First-principles data

We ran RPBE on Hg2SSe (space group P3m1) and found that its calculated band gap is 0.00 eV.
When InMo (space group Pm-3m) is calculated with GGA-PBEsol, the calculated band gap is 0.00 eV.
When alpha-titanium trichloride is calculated with r2SCAN+D3(BJ) (remark: doubtful: the run may have ended in a false, metastable or unconverged electronic or spin state), the calculated band gap is 0.00 eV.
When the (111) face of L12-ordered Fe3Pd (8.5 Å slab) is calculated with GGA-PBEsol, the calculated band gap is 0.00 eV.
When bulk SnS2 (4-layer polytype, P63mc) is measured, the band gap is 2.22 eV (optical absorption). We ran r2SCAN+D3(BJ) on an ultrathin sheet of 4H-tin disulfide (4L) and found that its calculated band gap is 1.73 eV.
We ran PBEsol0 on Sr2ZrTiO6 (space group Pmm2) and found that its calculated band gap is 4.70 eV.
We ran DFT-LDA on a thin film exposing the (110) face of cobalt monosilicide (CoSi) (approximately 10 Å thick, with Ni on the outermost Co sites) and found that its calculated band gap is 0.00 eV.
When the (010) face of BaSeS (space group Cc) (9.8 Å slab) is calculated with HSE06@PBE, the calculated band gap is 2.18 eV.
When the (001) face of Fe4Co (space group I4/mmm) (7.1 Å slab) is calculated with r2SCAN+rVV10, the calculated band gap is 0.00 eV.
We ran rev-vdW-DF2 on an ultrathin sheet of MoSeTe (space group P-3m1) (3L) and found that its calculated band gap is 0.48 eV.
We ran HSE06 hybrid DFT on a thin film exposing the (10-10) face of tantalum nitride (TaN) (approximately 8 Å thick, with Hf on the outermost Ta sites) and found that its calculated band gap is 0.00 eV.
When Mg3ZnSe4 (space group Cmmm) is calculated with GGA-PBEsol, the calculated band gap is 0.37 eV.
When Ni3P2Cl2 (space group C2/m) is calculated with GGA-PBE, the calculated band gap is 0.00 eV.
We ran r2SCAN+rVV10 on HfNi4As2 (space group P4_2/mnm) and found that its calculated band gap is 0.00 eV.
We ran GGA-PBEsol on Hf2SnPbSi4O16 (space group Imm2) and found that its calculated band gap is 1.09 eV.
When a thin film exposing the (111) face of PtSn2 (approximately 11 Å thick, with In on the outermost Sn sites) is calculated with GGA-PBEsol, the calculated band gap is 0.00 eV.